First-principles data

Compound	Space group	Theory	Remark	E_f [eV/atom]	experiment
monoclinic MgMnSeTe	Pm, #6	DFT-LDA	doubtful: it includes the strain energy of another functional's geometry	-0.41	-
B20 CoSi	P213, #198	GGA-PBEsol	-	-0.74	formation enthalpy -24 kcal/mol, or -0.52 eV/atom (FeSi type)
monoclinic Ge7Ir7PtSi	Cm, #8	GGA-PBE	doubtful: it includes the strain energy of another functional's geometry	-0.31	-
PbSrZr2O6	R3m	GGA-PBEsol	-	-2.97	-
rhombohedral ordered ZnS0.5Se0.5	R-3m, #166	GGA-PBEsol	-	-0.47	-
CaVF7	P21/m	PBE+U	-	-3.22	-
cubic spinel Al2S4Zn	-	GGA-PBEsol	-	-1.07	-
Pb3SnTi2O9	P4/mmm	GGA-PBE	-	-1.87	-
tetragonal CoGe2Ni3Si2	P4mm, #99	GGA-PBEsol	-	-0.39	-
Ce2ZrO6	P-3m1	GGA-PBEsol	-	-3.47	-
LuTaP2Cl2	R-3m	PET-OMat-S (machine-learned potential)	-	-0.60	-
orthorhombic CuSb4	Ccce, #68	DFT-LDA	-	0.17	-
tetragonal Bi2GeTe4	I-4m2, #119	GGA-PBE	-	-0.06	Bi2GeTe4 (R-3m): formation enthalpy -114 kJ/mol
Ga2AlN2P	P3m1	r²SCAN	-	-0.61	-
CsCl-type CaHg	-	MACE-MPA-0 (machine-learned potential)	-	-0.55	formation enthalpy -114 kJ/mol, or -0.589 eV/atom (298 K, Knudsen effusion mass spectrometry)
Ge2Si	C2/m	AM05	-	0.02	-
A15 Mo3Ge	Pm-3n	MACE-MPA-0 (machine-learned potential)	-	-0.16	formation enthalpy -21 kJ/mol, or -0.0544 eV/atom
fluorite-type Al2Pt	-	TPSS	-	-0.79	formation enthalpy -252 kJ/mol (quoted from the de Boer and Pretorius compilations)
trigonal Mn5O14Sr5	P-3m1, #164	PBE+U	-	-2.46	-
orthorhombic Ge4Mo3Si4V	Imm2, #44	GGA-PBE	-	-0.27	-
NaCl-type AlAs	-	r²SCAN	-	-0.27	AlAs (zincblende, F-43m): formation enthalpy -116.3 kJ/mol (300 K)
tetragonal O6RuSr2Ta	P4/mmm, #123	GGA-PBEsol	-	-2.56	-
monoclinic Co2Cu2Ni3	Cm, #8	PET-OMat-S (machine-learned potential)	-	0.05	-
hexagonal S4TaW	P-6m2, #187	MACE-MPA-0 (machine-learned potential)	doubtful: it includes the strain energy of another functional's geometry	-0.90	-
trigonal Hg3SeTe2	P3m1, #156	GGA-PBEsol	doubtful	-0.18	-
orthorhombic F2Ge	P212121, #19	rev-vdW-DF2	-	-2.18	formation enthalpy -157.3 kcal/mol (single crystal, 298 K, fluorine bomb calorimetry)
NaCaBO3	C2/c	GGA-PBEsol	-	-2.59	-
trigonal Al2As7Ga6Sb	P3m1, #156	r²SCAN	doubtful: it includes the strain energy of another functional's geometry	-0.44	-
tetragonal B2CuNaTe4	I422, #97	PBE+D3(BJ)	doubtful: it includes the strain energy of another functional's geometry	0.19	-
monoclinic SbScSe2Te	P2/m, #10	rev-vdW-DF2	-	-0.84	-
ReMo3S8	Imm2	PBE+D3(BJ)	-	-0.86	-
trigonal AgBr2K	P-3m1, #164	DFT-LDA	-	-1.27	-